Computed values

Q: What does HSE06@PBE give for orthorhombic Ga2AlP3 (100) [#44] (5.8 Å film)?
A: The electron affinity is 4.88 eV.

Task: estimate the DFT-PBEsol result for orthorhombic Zr2TiC3 [#71].
Answer: density of states within about 0.2 eV of the Fermi level 0.157 states/eV per atom

Task: estimate the DFT-PBE result for tetragonal Sr2ZrTiO6 (100) [#87] (8.5 Å film).
Answer: mean distance to the nearest neighbour 2.059 Å, distance between the film's outermost nuclei 7.726 Å and shortest distance between two atoms 1.767 Å

Q: What does DFT-PBEsol give for a neutral Se vacancy in CuZn2InSe4 [I-42m] (32-atom cell, from the pure elements)?
A: The formation energy is 2.57 eV.

Task: estimate the DFT-HSE06 result for trigonal Cd3S2Se (11-20) [#156] (8.5 Å film).
Answer: calculated smallest direct gap 2.493 eV

Task: estimate the DFT-PBEsol result for LaPt2GeSi [Pmm2].
Answer: calculated band gap 0.00 eV

Task: estimate the DFT-PBEsol result for a neutral Te-on-Se antisite in tetragonal Cd2SeTe [#115] (32-atom cell).
Answer: mean outward shift of the defect site's first shell of neighbours 0.135 Å and largest shift of a host atom 0.135 Å

Task: estimate the DFT-r2SCAN result for tetragonal Ba2TaSnO6 [#123].
Answer: density of states within about 0.4 eV of the Fermi level 0.152 states/eV per atom

Task: estimate the AM05 result for a neutral Ta vacancy in ZrTa3C4 [Pm-3m] (32-atom cell).
Answer: density of states within about 0.4 eV of the Fermi level 0.259 states/eV per atom

Task: estimate the PET-MAD-S 1.6 (machine-learned potential) result for orthorhombic NiGe (001) (5.7 Å film).
Answer: surface energy 1.48 J/m2

Q: What does DFT (LDA) give for scheelite ZrGeO4 (001) (7.9 Å film)?
A: The calculated smallest direct gap is 3.701 eV.

Q: What does DFT-PBEsol give for trigonal RuCo [#156]?
A: The density of states within about 0.4 eV of the Fermi level is 1.149 states/eV per atom, the spin polarisation near the Fermi level is -3.32 % and the largest spin moment on one atom is 1.433 μB.

Q: What does HSE06@PBE give for monoclinic GeSiO4 (010) [#14] (8.6 Å film)?
A: The ionization potential is 9.84 eV.

Q: What does RPBE give for BiRuO3 [R3c]?
A: The density of states within about 0.2 eV of the Fermi level is 0.670 states/eV per atom.

Task: estimate the DFT-r2SCAN result for Ni substituting for Co in monoclinic H4CoO2Cl2 [#12] (1 in 4).
Answer: substitution energy 0.00 eV

Q: What does HSE06@PBE give for orthorhombic IrSbTe (010) [#29] (12.8 Å film)?
A: The electron affinity is 4.42 eV.

Task: estimate the DFT-PBE result for chalcopyrite CdSnAs2 (110) (8.6 Å film).
Answer: calculated smallest direct gap 0.766 eV
In experiments on bulk CdSnAs2 (I-42d), the band gap is 0.26 eV.

Task: estimate the optB88-vdW result for the neutral Ti vacancy in rhombohedral TiHfCN [#160] (28-atom cell, from the pure elements) (remark: doubtful: it includes the strain energy of another functional's geometry).
Answer: formation energy 5.44 eV

Q: What does DFT-PBEsol give for rhombohedral Ti2CN (11-20) [#166] (8.9 Å film)?
A: The work function is 3.45 eV.

Task: estimate the DFT-PBE result for Sn substituting for Sb (next to 1 Ga and 3 In) in monoclinic InGa3AlSb5 [#8] (1 in 15).
Answer: lattice constant a 7.716 Å, lattice constant b 4.466 Å, lattice constant c 18.40 Å, mean distance from the doped site to its 4 nearest neighbours 2.744 Å and change in volume per atom -0.130 %

Q: What does DFT-PBEsol give for rhombohedral Rb2LiInCl6 [#166]?
A: The electron effective mass is 0.68 m_e.

Task: estimate the DFT-r2SCAN result for a 2D form of W2MoS4Se2.
Answer: electron effective mass 0.39 m_e

Q: What does DFT-PBEsol give for the neutral Al vacancy in trigonal ScAlN2 [#156] (36-atom cell, from the pure elements)?
A: The formation energy is 8.84 eV.

Q: What does PET-MAD-S 1.6 (machine-learned potential) give for Ge substituting for Sb in zinc-blende GaSb (1 in 16)?
A: The substitution energy is 0.43 eV.

Q: What does DFT-r2SCAN give for monoclinic In3GaScAlN6 [#8]?
A: The electron effective mass is 0.20 m_e.

Task: estimate the DFT-PBEsol result for hexagonal TaNbN2 (11-20) [#187] (5.9 Å film).
Answer: surface energy 2.86 J/m2

Q: What does DFT-PBEsol give for the neutral Ga vacancy in hexagonal Hf6FeGa2 [#189] (27-atom cell, from the pure elements)?
A: The formation energy is 3.19 eV.

Q: What does DFT-PBEsol give for half-Heusler NiZnSb?
A: The density of states within about 0.4 eV of the Fermi level is 0.365 states/eV per atom.

Q: What does DFT-PBE give for tetragonal ScZrTiTaO8 [#82]?
A: The calculated band gap is 2.74 eV.

Task: estimate the GLLB-SC result for monoclinic Hf2ZrSe6 [#12].
Answer: calculated band gap 0.77 eV

Q: What does WC give for the (110) surface of Li4SrN2 [I41/amd] (6.7 Å film)?
A: The work function is 2.58 eV.

Task: estimate the DFT-r2SCAN result for rhombohedral RhCo (11-20) [#166] (7.8 Å film) (remark: doubtful: it includes the strain energy of another functional's geometry).
Answer: surface energy 2.31 J/m2